Simulation summary

crystal & space group & theory & cell volume per atom [Å3/atom] & observed \\
\hline
Na$_3$Mg$_2$TaO$_6$ & C2/m, No. 12 & r²SCAN & 10.9 & - \\
ZrPtIn & P$\bar{6}$2c, No. 190 & r²SCAN & 19.5 & - \\
Lu15MgTi7SbO40 & P1 & r²SCANh & 13.9 & - \\
LiBe$_2$InTe$_4$ & I$\bar{4}$, No. 82 & HSE06 & 27.0 & - \\
NaBiCd$_4$O$_4$(BO$_3$)$_2$ & Pnma, No. 62 & r²SCAN & 12.5 & - \\
Cs$_2$TlInBr$_6$ & P2$_1$/c, No. 14 & r²SCAN+rVV10 & 37.8 & - \\
CoFeV$_6$N$_8$ & P3m1, No. 156 & r²SCAN & 8.4 & - \\
ZrTaS & P4/nmm, No. 129 & r²SCAN+rVV10 & 18.2 & - \\
Ge-III & - & r²SCAN & 20.9 & volume 20.45 Å³/atom (diffraction) \\
Mg$_2$Sc$_3$S$_5$ & I4/mmm, No. 139 & r²SCAN+rVV10 & 17.5 & - \\
Ca$_2$TeSe & P6$_3$/mmc, No. 194 & r²SCAN+rVV10 & 29.0 & - \\
Sr3TiGe2O9 & P-3m1 & HSE06 & 11.2 & - \\
CoNi$_2$Ga$_3$Ge & R$\bar{3}$m, No. 166 & r²SCAN & 13.2 & - \\
Hf$_2$Bi & I4/mmm, No. 139 & r²SCAN & 22.8 & - \\
Ca$_2$TiO$_3$ & P6$_3$/mmc, No. 194 & r²SCAN & 12.0 & - \\
Cs$_5$BiTaO$_3$ & Cmc2$_1$, No. 36 & r²SCAN+rVV10 & 43.0 & - \\
GdPaZr$_6$O$_{16}$ & P1, No. 1 & r²SCAN & 12.4 & - \\
Co$_{24}$OsPt$_{23}$ & Cm, No. 8 & r²SCAN & 13.3 & - \\
KSc$_4$Zr$_4$Nb$_2$C$_9$F$_2$ & R3m, No. 160 & r²SCAN+rVV10 & 12.9 & - \\
Li$_2$Mg$_3$Al$_2$Te$_2$Se$_5$ & P$\bar{3}$m1, No. 164 & r²SCAN & 23.6 & - \\
Gd4NiHf2O12 & P1 & r²SCAN & 13.2 & - \\
InGa$_3$Sb$_4$ & P$\bar{4}$3m, No. 215 & r²SCAN+rVV10 & 30.0 & - \\
Hf2InB3 & P-3m1 & r²SCAN & 13.0 & - \\
Cs$_6$Ag$_3$Ta$_2$SbTe$_{12}$ & Fddd, No. 70 & r²SCANh & 42.6 & - \\